Simulation summary

Within HSE06+D3, ThOSe (P4/nmm) is found to have a volume of 18.3 Å³ per atom. Experiment gives ThOSe (P4/nmm) a volume of 18.88 Å³/atom (100 K, diffraction).
Within r2SCAN+rVV10, SrCdBi₂ (I4/mmm) is found to have a volume of 30.9 Å³ per atom.
ZrCrAs2 (P63mc) was studied in r2SCAN meta-GGA, where its volume equals 18.6 Å³ per atom.
Au₄Mo₅O₁₇ (P-1) (NSP calculation) was studied in HSE06 hybrid DFT, where its volume equals 16.5 Å³ per atom.
Within r2SCAN+rVV10, mitrofanovite Pt₃Te₄ (R-3m) is found to have a volume of 23.7 Å³ per atom. Experiment gives it a volume of 23.21 Å³/atom (diffraction).
Within r2SCAN+rVV10, AuSbS (Pnma) is found to have a volume of 25.8 Å³ per atom.
Bi₄AsTe₇ (P-3m1) was studied in rev-vdW-DF2, where its volume equals 33.3 Å³ per atom.
Within r2SCAN meta-GGA, Sr₂Pt₄As₃ (I-4m2) is found to have a volume of 20.7 Å³ per atom.
Ca₃AgZn (P2₁/m) was studied in revTPSS, where its volume equals 28.6 Å³ per atom.
Within GGA-PBEsol, Ta₂PdAl₃ (P6₃/mmc) is found to have a volume of 15.2 Å³ per atom.
Within r2SCAN+rVV10, hexagonal tantalum disilicide is found to have a volume of 14.3 Å³ per atom. In experiments on it, the volume is 14.47 Å³/atom (diffraction).
Rb₂TiV₂O₈ (P4bm) was studied in r2SCAN meta-GGA, where its volume equals 17.2 Å³ per atom.